Computed values

SrPdSe (Cmcm, #63) by r²SCAN → bulk modulus 47 GPa
AgInSiSe4 (I-4, #82) by r²SCAN → volume 27.6 Å³/atom
chalcopyrite AgGaS2 (I-42d, #122) by PBE0 → volume 21.7 Å³/atom [measured: volume = 21.30 Å³/atom (diffraction)]
BaZnS2 (Pnma, #62) by HSE06 → computed least direct gap 2.87 eV, computed band gap with spin-orbit coupling 2.86 eV
Al3GeTe2 (P3m1) by r²SCAN → density 3.86 g/cm³, energy above competing phases 114 meV/atom, cohesive energy 3.42 eV/atom, states at Fermi level 0.26 per eV per atom
Cu(HSO4)2 (P21/c) by r2SCAN+U+rVV10 (remark: the magnetic order is undecided) → largest atomic moment 0.78 μB, magnetisation 0.08 T, lead of parallel spins over the best other order 0.3 meV per magnetic atom
EuGa14SiAs16 (I-42m, #121) by r²SCAN → volume 23.6 Å³/atom
BaPbO2 (P2_1/c, #14) by r²SCAN → formation energy -2.06 eV/atom
Hf4Ta2TlPbB8 (Pmm2) by r²SCAN → density 12.21 g/cm³, energy above competing phases 99 meV/atom, cohesive energy 6.74 eV/atom, states at Fermi level 0.29 per eV per atom
(110)-oriented CaMgHf2N4 surface (P2/c, #13) by r²SCAN → surface energy 1.32 J/m2
(0001)-oriented HgAl4 surface (R-3m, #166) by the study of adsorption in HSE06+D4 (starting from r2SCAN's structures) → adsorption energy of O by HSE06+D4 2.98 eV
(10-10)-oriented Sc7Ta8N16 surface (P-3m1, #164) by r²SCAN → surface energy 2.16 J/m2